compound	space group	case	theory	remark	result	experiment
hafnium silicate (HfSiO4)	F-43m	v_Hf×, 24-atom cell, chemical potentials of the pure elements	LDA	doubtful: it includes the strain energy of another functional's geometry	E_form 19.6 eV	-
ordered Hf0.5Ti0.5CoSb	R3m	-	HSE06	-	calculated energy band gap 1.5 eV	-
cubic magnesium germanide	-	-	PBE0	-	calculated energy band gap 1.2 eV	band gap = 0.55 eV (cubic)
ordered Al0.75Ga0.25Se	I-42m	-	PBEsol	-	atomic volume 22 A^3/atom	-
Nb3AsP2	Imm2	Pb_As (site 2 of 2), dopant: Pb, 25%	r2SCAN	-	lattice parameter along the a axis 3.427 Å; unit-cell parameter b 10.20 Å; lattice parameter c 11.57 Å; doped-site bond distance d_avg, averaged over the 6 nearest neighbours 2.752 Å; change in average atomic volume 2.359 %	-
Li2ZnSi3	P3m1	(11-20)-oriented surface, 8.1 Å slab	PBE	-	γ_surf 0.8 J/m^2	-
C	-	sheet	PBE+rVV10L	-	work function Φ 4.3 eV	-
Ga3P2Sb	Imm2	(010)-oriented surface, 12.2 Å slab	r2SCAN+rVV10	-	IP 4.8 eV	-
CaPbSn2	P2/m	v_Sn× (site 3 of 4), 24-atom cell, chemical potentials of the pure elements	PBEsol	doubtful: it includes the strain energy of another functional's geometry	E_form 1.0 eV	-
SnGeS2Se2	Pm	sheet, 1 layer	PBE+D3(BJ)	-	E_form -0.2 eV atom⁻¹	-
ordered Cd0.5Zn0.5O	Pmc2_1	(010)-oriented surface, 18.2 Å slab	LDA	-	electron affinity χ 5.6 eV	-
α-zirconium monosilicide	Pnma	(010)-oriented surface, 7.5 Å slab	PBE	doubtful: it includes the strain energy of another functional's geometry	γ_surf 1.8 J/m^2	-
SnBiSbS4	-	neutral Bi-on-Sb antisite in a sheet, 28-atom cell	HSE06@PBE	doubtful	IP 6.1 eV	-
ordered Mg0.5Cd0.25Zn0.25O	P3m1	v_Mg× (site 2 of 2), supercell of 32 atoms	PBEsol	-	calculated largest eigenvalue gap in the neighborhood of the Fermi level 1.128 eV; calculated HOMO-LUMO energy gap ΔE_HL 0.000 eV	-
CuPt-ordered GaAlAs2	R3m	(11-20) surface, 10.2 Å film	PBEsol	-	electron affinity χ 4.4 eV	-
In2AlAs2Sb	Imm2	(100)-oriented surface, 4.4 Å slab	SCAN	-	IP 5.3 eV	-
ordered Si0.5Ge0.25Sn0.25	P-4m2	Si_Sn×, supercell of 32 atoms	r2SCAN	-	avg. 1NN radial relaxation around the defect (+ outward, − inward) -0.174 Å; displacement d_max of the most displaced host atom 0.175 Å	-
Pd3B	Pnma	-	PBEsol	-	lattice parameter along the a axis 5.456 Å; unit-cell parameter b 7.541 Å; lattice parameter c 4.827 Å	a = 5.46, b = 7.56, c = 4.842 Å (diffraction, on the paper's own axes)
CoNiAl2	Pmma	(100)-oriented surface, 4.0 Å slab	r2SCAN	-	work function Φ 4.8 eV	-
zinc-blende GaAs	F-43m	(110) surface, 10.2 Å film	r2SCAN	-	γ_surf 0.7 J/m^2	surface energy = 0.76 J/m² ((110) face, fracture surface energy)
PtPdCu2	C2/m	-	EAM (force field)	-	bulk modulus K 170 GPa	-
Zr2CN	P4/mmm	(110) surface, 4.7 Å film	WC	doubtful: it includes the strain energy of another functional's geometry	γ_surf 1.8 J/m^2	-
Ga6TeSe3S2	Cm	isolated sheet, 2-layer-thick film	PBE+D3(BJ)	doubtful	electron affinity χ 4.3 eV	-
AgTaS3	Cmcm	P_S (4-fold site), dopant: P, 5.56%	optB88-vdW	doubtful	DOS near E_F (about ±0.4 eV) 0.146 states/eV per atom	-
B1 zinc oxide	-	-	rigid-ion Morse (force field)	-	atomic volume 9 A^3/atom	ZnO (P63mc): volume = 11.80 Å³/atom (diffraction)
Ta2NbSnTe4Se4	-	isolated sheet	PBE	-	average nearest-neighbour interatomic distance 2.702 Å; geometric thickness (center to center of the outermost atoms) 3.784 Å; lattice parameter along the a axis 6.731 Å; unit-cell parameter b 13.63 Å; average bond length from Nb to its 6 closest atoms 2.797 Å; average bond length from Sn to its 6 closest atoms 3.005 Å	-
ordered Mg0.5Zn0.5GeO3	R3	-	PBEsol	-	ρ_calc 5.575 g/cm^3; average nearest-neighbour interatomic distance 1.903 Å; lattice parameter along the a axis 4.969 Å; lattice parameter c 13.83 Å; average bond length from Ge to its 6 closest atoms 1.912 Å	-
In2Ga2Se3Te	P3m1	-	PBE+D3(BJ)	-	lattice parameter along the a axis 3.982 Å; lattice parameter c 16.42 Å	-
ordered Hf0.5Zr0.5Au2	C2/m	(100)-oriented surface, 4.4 Å slab	PBEsol	-	γ_surf 1.6 J/m^2	-
NbPSe	Immm	(100)-oriented surface, 8.6 Å slab	rev-vdW-DF2	doubtful: it includes the strain energy of another functional's geometry	γ_surf 1.5 J/m^2	-
titanium monoselenide (TiSe)	P6_3/mmc	(10-10)-oriented surface, 5.8 Å slab	PBEsol	doubtful	DOS near E_F (about ±0.2 eV) 0.560 states/eV per atom	-
Pd2AgSn2	P3m1	-	PET-OMat-S (machine-learned potential)	-	E_form -0.4 eV atom⁻¹	-